Calculations on SrBa3Cs4As2Sb2 (space group Fmm2) with r2SCAN meta-GGA yield an atomic volume of 48.5 A^3/atom.

Calculations on Zn2Sr (space group Cmmm) with DFT (PBEsol) (remark: doubtful: the cell's symmetry or starting geometry may have kept it from a lower structure) yield a N(E) within ~0.4 eV of E_F of 0.698 states/eV per atom, an isotropically averaged Drude plasma energy of 5.946 eV and a directionally averaged resistivity–mean free path product of 10.12 10⁻¹⁶ Ω m².

With DFT (PBEsol), we obtain for chalcopyrite MgSiP2 (space group I-42d) (at 0.5 GPa) a softest optical mode frequency at q = 0 (negative if unstable) of 113.1 cm-1, a direction-averaged lattice contribution to the thermal conductivity at 300 K of 16.95 W m⁻¹ K⁻¹, a basal-plane (⊥ c) lattice thermal conductivity at T = 300 K of 17.47 W m⁻¹ K⁻¹, a κ_L along the c axis at 300 K of 15.90 W m⁻¹ K⁻¹ and an average κ_L at 300 K (isotopically pure) of 17.27 W m⁻¹ K⁻¹.

Calculations on Ta2VNb (space group Fm-3m) (on the lattice of NbVMo2) with HSE06 hybrid DFT yield a N(E) within ~0.2 eV of E_F of 1.058 states/eV per atom and an avg. Fermi velocity v_F of 6.176 10⁵ m/s.

With DFT (PBEsol), we obtain for LuLaLi2Te4 (space group P2/m) a softest optical mode frequency at q = 0 (negative if unstable) of 40.07 cm-1.

Calculations on low cristobalite (SiO2) (+2% uniaxial strain along [001]) with DFT (PBEsol) yield a softest optical mode frequency at q = 0 (negative if unstable) of 18.71 cm-1.

Calculations on BaBi2O4 (space group C2/m) with rVV10 yield an atomic volume of 19.7 A^3/atom.

Calculations on Ni6GeSi2 (space group P-6) with DFT (PBEsol) yield an enthalpy of formation of -0.54 eV/atom.

Calculations on SnAl2Ru3 (space group P-3m1) (on the lattice of Fe3Al2Sn) with r2SCAN meta-GGA (remark: without LO-TO splitting) yield an ω_max(Γ) of 340 cm-1.

With vdW-DF2, we obtain for ZrSn2C3 (space group Imm2) (remark: doubtful: it includes the strain energy of another functional's geometry) an enthalpy of formation of 0.49 eV/atom.

With DFT-LDA, we obtain for TiS2 (space group P4_2/mnm) (at 2 GPa) an atomic volume of 18.0 A^3/atom. As measured, TiS2 (C2/m) at ambient pressure has a volume of 39.12 Å³/atom (diffraction).

With r²SCAN+SOC, we obtain for SnTiLu (space group P4/nmm) an enthalpy of formation of -0.57 eV/atom.

Calculations on chalcopyrite SnZnN2 with optB88-vdW yield a softest optical mode frequency at q = 0 (negative if unstable) of 126.7 cm-1.

Calculations on SnAu2Sb (space group R-3m) with HSE06 hybrid DFT yield a softest optical mode frequency at q = 0 (negative if unstable) of 79.77 cm-1.

With r2SCAN meta-GGA, we obtain for Cs2P2SO5 (space group Imm2) (-1% biaxial strain in the (001) plane) (remark: without LO-TO splitting) an ω_max(Γ) of 1257 cm-1.

With TASK, we obtain for LaLuCu2O2Te2 (space group P4mm) (remark: doubtful) a CBM effective mass of 0.46 mₑ.

Calculations on SrMgZnGa2 (space group I-4m2) (at 2 GPa) with vdW-DF3-opt1 yield a calculated electronic band gap of 0.00 eV.

Calculations on Ga2Ag2S3Te (space group C2) (+3% biaxial strain in the (001) plane) with HSE06 hybrid DFT yield a calculated electronic band gap of 1.72 eV.

With DFT (PBEsol), we obtain for SrNa2GeBr6 (space group R3) (remark: without LO-TO splitting) an ω_max(Γ) of 166 cm-1.

With WC, we obtain for PdNbGe (space group P-6m2) (remark: doubtful) an avg. Fermi velocity v_F of 3.223 10⁵ m/s.

With MACE-MPA-0 (machine-learned potential), we obtain for Cu2HfAs2 (space group P-3m1) an elastic stiffness c44 of 15.09 GPa, a Poisson's ratio (Hill) of 0.371, a polycrystalline longitudinal sound velocity of 4.061 km/s, a shear sound speed (polycrystalline) of 1.838 km/s and a Debye temperature from elastic wave velocities of 238.9 K.

With r²SCAN+rVV10, we obtain for ScCo (space group Pm-3m) a magnetic moment per atom of 0.13 μB per atom.

Calculations on MgBe2As2 (space group P-3m1) with WC yield a calculated electronic band gap of 0.40 eV.

With DFT (PBEsol), we obtain for zircon-type VScO4 (space group I4_1/amd) (at 2 GPa) an atomic volume of 11.5 A^3/atom. When VScO4 (I41/amd) at ambient pressure is measured, the volume is 11.79 Å³/atom (296 K, diffraction).